DFT results

monoclinic NiTi2S2Se2 (space group Cm, monoclinic), -1% [100] uniaxial strain by GGA-PBEsol -> mean atomic volume 16.4 Å3/atom
hexagonal Hf2Ta3NbN6 (space group P-6m2, hexagonal) by r²SCAN -> mean atomic volume 10.9 Å3/atom
tetragonal LaOI (space group P4/nmm, tetragonal) by optB88-vdW -> mean atomic volume 26.6 Å3/atom; vs observed: volume = 26.12 Å³/atom (diffraction)
fcc Ti by optB88-vdW -> mean atomic volume 17.1 Å3/atom; vs observed: Ti (P63/mmc): volume = 17.64 Å³/atom (diffraction)
TiWO5 (space group Amm2), +1.5% uniaxial strain along [001] by GGA-PBE -> mean atomic volume 13.3 Å3/atom
TiTaNb5N7 (space group I4mm), at 2 GPa by PW91 -> mean atomic volume 10.7 Å3/atom
tetragonal HfZrGeSnO8 (space group I-4, tetragonal) by SevenNet-0+D3(BJ) (machine-learned potential) -> mean atomic volume 11.1 Å3/atom
rhombohedral In3GaP4 (space group R3m, rhombohedral), +3% [0001] uniaxial strain by MACE-MPA-0 (machine-learned potential) -> mean atomic volume 25.7 Å3/atom
tetragonal Sr6CN2Te (space group P4/mmm, tetragonal), at 6 GPa by GGA-PBE -> mean atomic volume 24.0 Å3/atom
monoclinic Sn4S5Te3 (space group Cm, monoclinic) by GGA-PBEsol -> mean atomic volume 26.1 Å3/atom
cubic Re24Ni4Al (space group I-43m, cubic) by GGA-PBE -> mean atomic volume 15.0 Å3/atom
VAl5 (space group R-3c) by GGA-PBE -> mean atomic volume 15.3 Å3/atom
rhombohedral SiGe (space group R-3m, rhombohedral) by Tersoff (force field) -> mean atomic volume 21.3 Å3/atom
GaAlNAs (space group Pmm2) by PET-OMat-S (machine-learned potential) -> mean atomic volume 16.6 Å3/atom
trigonal Ge5C3 (space group P3m1, trigonal), at 12 GPa by SevenNet-0 (machine-learned potential) -> mean atomic volume 12.6 Å3/atom
rhombohedral ZnSiO3 (space group R32, rhombohedral), +1.2% [0001] uniaxial strain by DFT-LDA -> mean atomic volume 8.7 Å3/atom; vs observed: unstrained ZnSiO3 (C2/c): volume = 11.05 Å³/atom (diffraction)
tetragonal Mn6PbGe (space group P4/mmm, tetragonal) by GGA-PBE (remark: not the ground state) -> mean atomic volume 13.8 Å3/atom
stannite-type Cu2ZnSnSe4, -0.8% [100] uniaxial strain by r²SCAN -> mean atomic volume 23.1 Å3/atom; vs observed: unstrained Cu2ZnSnSe4 (I-42m): volume = 22.93 Å³/atom (diffraction)
trigonal CdZn3Te4 (space group P3m1, trigonal) by WC -> mean atomic volume 29.3 Å3/atom
fcc In by GGA-PBE -> mean atomic volume 27.6 Å3/atom; vs observed: In (I4/mmm): volume = 26.02 Å³/atom (diffraction)
orthorhombic Ru4CoNiAl6 (space group Cmmm, orthorhombic), +1% (001) biaxial strain by MACE-MPA-0 (machine-learned potential) -> mean atomic volume 13.2 Å3/atom
Cu2NiAl (space group F-43m), at 10 GPa by GGA-PBE -> mean atomic volume 11.4 Å3/atom
tetragonal Sr2NbWO6 (space group P4/m, tetragonal), at 4 GPa by DFT-LDA -> mean atomic volume 12.0 Å3/atom
monoclinic GaAlBN3 (space group Cm, monoclinic), at 8 GPa by rev-vdW-DF2 -> mean atomic volume 9.1 Å3/atom
monoclinic KFeTe2 (space group C2/c, monoclinic) by PET-OMat-S (machine-learned potential) -> mean atomic volume 33.1 Å3/atom
IrCu2Al3 (space group Cmmm), +2.4% biaxial strain in the (001) plane by r²SCAN -> mean atomic volume 13.4 Å3/atom
full-Heusler TiFe2Sn, +1% (001) biaxial strain by GGA-PBE -> mean atomic volume 13.9 Å3/atom; vs observed: unstrained TiFe2Sn (Fm-3m): volume = 14.01 Å³/atom (diffraction)
cubic HfZr3C4 (space group Pm-3m, cubic), +1% [111] uniaxial strain by SevenNet-0 (machine-learned potential) -> mean atomic volume 13.1 Å3/atom
tetragonal CdSnO2 (space group P4mm, tetragonal), at 1 GPa by r2SCAN+D3(BJ) -> mean atomic volume 16.2 Å3/atom
tetragonal NiGa2Se4 (space group I-42m, tetragonal) by PET-OMat-S (machine-learned potential) -> mean atomic volume 24.2 Å3/atom
orthorhombic Sr2NiGe2Si (space group Fddd, orthorhombic) by GGA-PBE -> mean atomic volume 23.4 Å3/atom
monoclinic RuCuAl4 (space group P2_1/m, monoclinic), +3% [001] uniaxial strain by PET-MAD-S 1.6 (machine-learned potential) -> mean atomic volume 16.3 Å3/atom